Relaxed structures from a DFT study of C on O's site in HfO2 (Pca21)

They can include metastable forms and reference structures, such as a clean host or a free molecule. Learned potentials proposed many of the starting structures, and made any amorphous part.

A periodic cell (CHf32O63, charge +6), relaxed in r2SCAN with forces of up to 0.25 eV/Å left:
96
Lattice="10.4923 0 0 5.2462 -10.0601 0 5.2462 0 -10.1175" pbc="T T T"
O 11.9 -5.722 -8.853
O 17.207 -5.172 -8.858
O 14.535 -4.902 -8.894
O 11.868 -0.213 -8.885
O 6.593 -0.118 -8.899
O 14.538 -9.86 -8.843
O 19.687 -9.875 -8.845
O 9.289 -4.793 -8.847
O 13.384 -7.369 -8.646
C 12.166 -6.949 -8.577
O 16.385 -7.85 -8.37
O 11.252 -3.018 -8.365
O 11.231 -7.768 -8.271
O 8.577 -7.239 -8.338
O 5.971 -2.843 -8.315
O 13.802 -2.173 -8.341
O 8.577 -2.119 -8.346
Hf 18.126 -8.91 -7.585
Hf 7.692 -3.769 -7.568
Hf 10.371 -1.263 -7.613
Hf 5.031 -1.193 -7.617
Hf 15.702 -6.138 -7.542
Hf 13.027 -9.209 -7.447
Hf 10.013 -6.082 -7.396
Hf 13 -3.736 -7.414
O 9.105 -9.862 -6.36
O 11.641 -5.191 -6.404
O 14.314 -4.924 -6.352
O 6.481 -0.275 -6.355
O 11.703 -0.207 -6.352
O 14.378 -10.02 -6.284
O 6.426 -5.208 -6.299
O 8.944 -4.86 -6.263
O 14.961 -7.322 -5.975
O 12.398 -7.921 -5.914
O 9.774 -2.279 -5.857
O 4.477 -2.242 -5.89
O 7.127 -7.894 -5.799
O 12.394 -2.843 -5.757
O 9.719 -7.216 -5.717
O 7.143 -2.874 -5.742
Hf 10.693 -8.902 -5.1
Hf 15.901 -8.909 -5.064
Hf 13.301 -6.267 -5.074
Hf 13.314 -1.16 -5.092
Hf 10.65 -3.868 -5.017
Hf 5.392 -3.841 -5.04
Hf 8.076 -1.262 -4.991
Hf 7.966 -6.254 -4.944
O 9.291 -9.861 -3.85
O 14.564 -9.895 -3.781
O 6.623 -5.202 -3.777
O 11.939 -5.234 -3.843
O 9.289 -4.882 -3.811
O 14.528 -4.867 -3.823
O 6.662 -0.193 -3.834
O 11.918 -0.239 -3.836
O 6.05 -7.87 -3.29
O 11.245 -7.874 -3.34
O 13.905 -7.254 -3.322
O 11.227 -2.876 -3.252
O 5.983 -2.831 -3.256
O 3.385 -2.169 -3.304
O 8.654 -2.181 -3.23
O 8.579 -7.169 -3.136
Hf 7.785 -8.976 -2.72
Hf 12.945 -8.9 -2.579
Hf 5.106 -6.219 -2.563
Hf 10.442 -6.183 -2.61
Hf 12.995 -3.856 -2.582
Hf 7.694 -3.823 -2.608
Hf 5.098 -1.153 -2.563
Hf 10.376 -1.186 -2.533
O 9.295 -4.603 -1.374
O 6.506 -9.945 -1.302
O 14.284 -9.891 -1.289
O 9.077 -9.804 -1.291
O 11.787 -5.208 -1.281
O 3.908 -4.858 -1.285
O 6.464 -0.195 -1.294
O 6.61 -5.3 -1.249
O 12.416 -7.859 -0.772
O 9.702 -7.18 -0.763
O 1.954 -2.756 -0.799
O 4.712 -7.236 -0.709
O 7.186 -2.938 -0.736
O 4.557 -2.128 -0.735
O 9.878 -2.032 -0.644
Hf 8.349 -5.853 -0.254
Hf 5.153 -9.052 -0.066
Hf 5.355 -3.791 -0.081
Hf 10.7 -8.894 -0.026
Hf 13.305 -6.181 -0.008
Hf 10.809 -3.749 -0.035
Hf 7.989 -1.225 -0.03
Hf 2.812 -1.095 -0.015

A periodic cell (CHf32O63, charge +5, atomic moments summing to 0.7 μB), relaxed in r2SCAN with forces of up to 0.33 eV/Å left:
96
Lattice="10.4923 0 0 5.2462 -10.0601 0 5.2462 0 -10.1175" pbc="T T T"
O 17.195 -5.187 -8.86
O 14.541 -4.875 -8.915
O 9.291 -4.816 -8.857
O 11.878 -0.21 -8.876
O 6.614 -0.127 -8.889
O 14.539 -9.866 -8.84
O 19.711 -9.885 -8.841
C 12.196 -6.955 -8.827
O 11.927 -5.613 -8.782
O 13.478 -7.28 -8.49
O 16.379 -7.858 -8.352
O 11.248 -7.764 -8.359
O 11.224 -3.005 -8.366
O 8.586 -7.245 -8.334
O 5.972 -2.847 -8.319
O 13.8 -2.187 -8.317
O 8.582 -2.139 -8.344
Hf 18.135 -8.905 -7.577
Hf 15.663 -6.147 -7.553
Hf 7.696 -3.798 -7.58
Hf 10.363 -1.254 -7.608
Hf 5.04 -1.204 -7.602
Hf 13.015 -9.139 -7.465
Hf 12.961 -3.801 -7.485
Hf 10.093 -6.11 -7.43
O 9.09 -9.87 -6.355
O 14.309 -4.904 -6.364
O 6.476 -0.249 -6.356
O 14.362 -9.99 -6.292
O 6.425 -5.219 -6.317
O 11.646 -5.203 -6.34
O 8.978 -4.869 -6.296
O 11.693 -0.203 -6.346
O 12.388 -7.914 -5.878
O 14.976 -7.294 -5.927
O 7.136 -7.901 -5.785
O 7.158 -2.88 -5.754
O 12.41 -2.857 -5.797
O 9.781 -2.255 -5.842
O 4.517 -2.21 -5.844
O 9.73 -7.225 -5.74
Hf 10.69 -8.905 -5.093
Hf 15.9 -8.904 -5.061
Hf 13.289 -6.25 -5.078
Hf 5.399 -3.849 -5.051
Hf 13.306 -1.182 -5.101
Hf 7.983 -6.243 -4.981
Hf 10.659 -3.858 -5.021
Hf 8.068 -1.25 -5.006
O 9.29 -9.869 -3.843
O 14.56 -9.892 -3.778
O 6.635 -5.206 -3.793
O 11.936 -5.228 -3.817
O 9.291 -4.881 -3.828
O 14.528 -4.862 -3.83
O 6.663 -0.196 -3.826
O 11.917 -0.239 -3.834
O 6.036 -7.88 -3.269
O 11.228 -7.884 -3.317
O 13.881 -7.246 -3.311
O 11.228 -2.864 -3.256
O 5.984 -2.841 -3.259
O 3.376 -2.172 -3.299
O 8.573 -7.173 -3.157
O 8.648 -2.179 -3.238
Hf 7.783 -8.98 -2.719
Hf 12.943 -8.899 -2.566
Hf 5.093 -6.218 -2.57
Hf 10.425 -6.183 -2.604
Hf 12.99 -3.854 -2.572
Hf 7.7 -3.831 -2.602
Hf 5.098 -1.166 -2.56
Hf 10.367 -1.175 -2.524
O 9.272 -4.636 -1.383
O 6.498 -9.946 -1.294
O 14.291 -9.881 -1.27
O 9.071 -9.818 -1.287
O 6.587 -5.285 -1.266
O 11.773 -5.212 -1.273
O 3.895 -4.852 -1.287
O 6.46 -0.202 -1.285
O 12.402 -7.866 -0.757
O 9.695 -7.198 -0.767
O 1.943 -2.762 -0.795
O 4.658 -7.228 -0.735
O 7.189 -2.932 -0.73
O 4.556 -2.147 -0.739
O 9.864 -2.054 -0.658
Hf 8.316 -5.896 -0.228
Hf 5.369 -3.817 -0.08
Hf 5.189 -9.008 -0.028
Hf 10.693 -8.898 -0.018
Hf 13.305 -6.19 -0.008
Hf 10.784 -3.768 -0.034
Hf 8.001 -1.222 -0.016
Hf 2.812 -1.112 -0.001
